Q: What does DFT (PBEsol) give for a magnesium-on-indium substitution (MgIn) in AuAgIn (space group I4mm) (dopant: Mg, 11.1%)?
A: The lattice constant a is 3.525 Å, the lattice constant c is 8.864 Å and the change in volume per atom is -0.790 %.

Q: What does DFT (r2SCAN) give for ordered Si₀.₅Ge₀.₅ (space group P1)?
A: The lattice constant a is 3.926 Å, the lattice constant b is 6.789 Å and the lattice constant c is 11.75 Å.

Task: estimate the DFT (r2SCAN) result for HfN (space group P63/mmc).
Answer: lattice constant a 3.133 Å and lattice constant c 5.415 Å

Task: estimate the DFT (r2SCAN) result for Cd substituting for In (next to 1 In and 11 Pd) in Pd13In3 (space group Amm2) (1 in 6).
Answer: lattice constant a 8.122 Å, lattice constant b 7.644 Å, lattice constant c 8.106 Å, mean distance from the doped site to its 12 nearest neighbours 2.832 Å and change in volume per atom -0.130 %

Q: What does DFT (r2SCAN) give for a tungsten-on-gallium substitution (WGa) in zinc-blende gallium antimonide (space group F4̄3m) (site fraction 1/16)?
A: The lattice constant a is 6.138 Å, the mean distance from the doped site to its 4 nearest neighbours is 2.634 Å and the change in volume per atom is 0.319 %.

Q: What does DFT (r2SCAN) give for RhCu2Al4 (space group Cmmm)?
A: The lattice constant a is 6.086 Å, the lattice constant b is 8.075 Å and the lattice constant c is 4.060 Å.

Q: What does hybrid DFT (HSE06) give for Na₂InGaSe₄ (space group I4̄)?
A: The lattice constant a is 6.644 Å, the lattice constant c is 10.44 Å, the density is 3.937 g/cm³, the mean distance to the nearest neighbour is 2.558 Å and the shortest distance between two atoms is 2.415 Å.

Task: estimate the DFT (r2SCAN) result for NiAl₈ (space group I4/mmm).
Answer: lattice constant a 8.314 Å and lattice constant c 3.907 Å

Task: estimate the DFT (PBEsol) result for Ag substituting for Zn in MgCd2ZnTe4 (space group Pm) (1 in 4).
Answer: lattice constant a 7.813 Å, lattice constant b 4.514 Å, lattice constant c 7.846 Å, mean distance from the doped site to its 4 nearest neighbours 2.753 Å and change in volume per atom 0.288 %

Q: What does DFT (r2SCAN) give for Cd₆SSe₅ (space group P31m)?
A: The lattice constant a is 7.470 Å, the lattice constant c is 7.032 Å, the density is 5.382 g/cm³, the mean distance to the nearest neighbour is 2.612 Å and the mean distance from Cd to its 4 nearest neighbours is 2.640 Å.

Q: What does DFT (r2SCAN) give for a magnesium-on-tantalum substitution (MgTa) in CuAl2-type Ta₂Ni (site fraction 1/16)?
A: The lattice constant a is 6.177 Å, the lattice constant c is 4.860 Å, the mean distance from the doped site to its 15 nearest neighbours is 2.995 Å and the change in volume per atom is -0.015 %.

Q: What does HSE06+D3 give for ScSbSe₃ (space group P2₁/m)?
A: The lattice constant a is 6.989 Å, the lattice constant b is 3.880 Å, the lattice constant c is 9.803 Å, the density is 5.043 g/cm³, the mean distance to the nearest neighbour is 2.669 Å and the β of the conventional cell is 89.80 °.

Task: estimate the DFT (r2SCAN) result for a chromium-on-magnesium substitution (CrMg) in akimotoite (magnesium metasilicate) (site fraction 1/8).
Answer: lattice constant a 4.738 Å, lattice constant c 13.65 Å, mean distance from the doped site to its 6 nearest neighbours 2.126 Å and change in volume per atom 0.939 %

Q: What does hybrid DFT (HSE06) give for Se substituting for Cl in Rb4AuI2Cl (space group P2/m) (1 in 4)?
A: The lattice constant a is 8.758 Å, the lattice constant b is 5.117 Å, the lattice constant c is 8.859 Å, the mean distance from the doped site to its 6 nearest neighbours is 3.592 Å and the change in volume per atom is 1.212 %.

Task: estimate the DFT (r2SCAN) result for Rh₃Pd (space group P4/mmm).
Answer: lattice constant a 2.705 Å, lattice constant c 7.662 Å, density 12.29 g/cm³, mean distance to the nearest neighbour 2.672 Å and shortest distance between two atoms 2.660 Å

Task: estimate the DFT (r2SCAN) result for SrMgAu (space group Pnma).
Answer: lattice constant a 7.795 Å, lattice constant b 4.486 Å, lattice constant c 9.014 Å, density 6.510 g/cm³, mean distance to the nearest neighbour 2.987 Å and shortest distance between two atoms 2.859 Å

Task: estimate the DFT (r2SCAN) result for D022 titanium trialuminide.
Answer: lattice constant a 3.825 Å and lattice constant c 8.555 Å
Experiment gives it a = 3.83, c = 8.57 Å (D022).

Task: estimate the DFT (r2SCAN) result for an iridium-on-platinum substitution (IrPt) (next to 6 Fe, 6 Mn, 1 Pd and 1 Pt) in Mn₃Fe₆Pt₂Pd (space group Pmm2) (site fraction 1/4).
Answer: lattice constant a 4.169 Å, lattice constant b 4.201 Å, lattice constant c 9.285 Å, mean distance from the doped site to its 14 nearest neighbours 2.786 Å and change in volume per atom -0.631 %

Task: estimate the DFT (r2SCAN) result for a manganese-on-titanium substitution (MnTi) in TiRhAs (space group Pnma) (site fraction 1/8).
Answer: lattice constant a 6.339 Å, lattice constant b 3.830 Å, lattice constant c 7.399 Å, mean distance from the doped site to its 15 nearest neighbours 2.969 Å and change in volume per atom 0.216 %

Task: estimate the DFT (r2SCAN) result for a selenium-on-phosphorus substitution (SeP) (site 2 of 4) in ordered GaP₀.₅As₀.₅ (space group Pm) (dopant: Se, 12.5%).
Answer: lattice constant a 6.848 Å, lattice constant b 3.969 Å, lattice constant c 13.08 Å, mean distance from the doped site to its 4 nearest neighbours 2.549 Å and change in volume per atom 1.969 %

Q: What does DFT (PBEsol) give for a rhodium-on-strontium substitution (RhSr) in tetragonal strontium hafnate (space group I4/mcm) (site fraction 1/6)?
A: The lattice constant a is 5.671 Å, the lattice constant c is 8.252 Å and the change in volume per atom is -1.740 %.

Task: estimate the DFT (r2SCAN) result for P substituting for Se (next to 1 Ag, 2 Al and 1 Sn) in AgAlSnSe4 (space group Imma) (1 in 16).
Answer: lattice constant a 7.713 Å, lattice constant b 7.903 Å, lattice constant c 10.98 Å, mean distance from the doped site to its 4 nearest neighbours 2.479 Å and change in volume per atom -0.824 %

Q: What does hybrid DFT (HSE06) give for artroeite (H₂PbAlO₂F₃)?
A: The lattice constant a is 5.045 Å, the lattice constant b is 6.404 Å and the lattice constant c is 6.852 Å.
When H2PbAlO2F3 (P-1) is measured, a = 6.27, b = 6.821, c = 5.057 Å (X-ray diffraction, on the paper's own axes).

Q: What does DFT (r2SCAN) give for HgZn₂Te₃ (space group P3m1)?
A: The lattice constant a is 4.424 Å, the lattice constant c is 10.90 Å, the density is 6.421 g/cm³, the mean distance to the nearest neighbour is 2.677 Å and the shortest distance between two atoms is 2.638 Å.